Computed values

compound & space group & experimental value & method & volume [Å³ per atom] \\
\hline
ordered Rb$_{0.375}$K$_{0.625}$Cl & R-3m, rhombohedral & - & r²SCAN+rVV10 & 32 \\
ordered Cs$_{0.8}$Rb$_{0.2}$I & Immm, orthorhombic & - & r²SCAN+rVV10 & 55 \\
CeRuGeSi & P2$_1$/m, monoclinic & - & r²SCAN & 19 \\
AcRuSiH & P4/nmm & - & r²SCAN & 18 \\
Y6Fe2Cu & Immm & - & r²SCAN & 25 \\
Ag$_6$Zn$_3$Ga$_2$ & P-1, triclinic & - & r²SCAN & 16 \\
HfTi$_3$In$_2$C$_2$ & P3m1, trigonal & - & r²SCAN & 16 \\
Rb3AuCl2 & I4/mmm & - & r²SCAN+rVV10 & 37 \\
C14H19NO & P21 & - & r²SCAN+rVV10 & 8 \\
ordered Ba$_{0.5}$Sr$_{0.5}$Zn$_5$ & Pmmm, orthorhombic & - & r²SCAN & 19 \\
K$_3$Cr$_2$Cl$_7$ & I4/mmm, tetragonal & - & r²SCAN+U+rVV10 & 25 \\
C$_4$H$_4$CdCl$_2$N$_6$ & C2/c, monoclinic & volume = 13.47 Å³/atom (213 K, diffraction) & r²SCAN+rVV10 & 13 \\
InNpBr$_4$ & C2/c, monoclinic & - & r²SCAN+U & 38 \\
Tl$_3$NpCl$_6$ & P2$_1$/c, monoclinic & - & r²SCAN+rVV10 & 31 \\
Ba$_3$Pt$_4$Zn$_2$In$_2$ & P-3m1, trigonal & - & r²SCAN & 26 \\
Rb2Pt3PuS6 & Fmmm & - & r²SCAN+rVV10 & 24 \\
MoO$_3$ (molybdic oxide) & P6$_3$, hexagonal & MoO3 (Pnma): volume = 12.69 Å³/atom (diffraction) & r²SCAN & 12 \\
CsFe$_2$P$_6$O$_{18}$ & C2/m, monoclinic & - & r²SCAN+U & 15 \\
Sr$_2$MgZn$_2$Sn$_2$(PO$_4$)$_4$ & P1, triclinic & - & r²SCAN & 15 \\
BaPtAuSb$_2$ & P2$_1$/m, monoclinic & - & r²SCAN+rVV10 & 25 \\
La3TcO7 & Cmcm & - & r²SCAN & 15 \\
Y$_8$GeTe$_3$Se$_3$ & R-3m, rhombohedral & - & r²SCAN+rVV10 & 28 \\
Ni$_5$V(PO$_4$)$_6$ & R3, rhombohedral & - & r²SCAN+U & 12 \\
TiFe$_4$Pd & F-43m, cubic & - & r²SCAN & 13 \\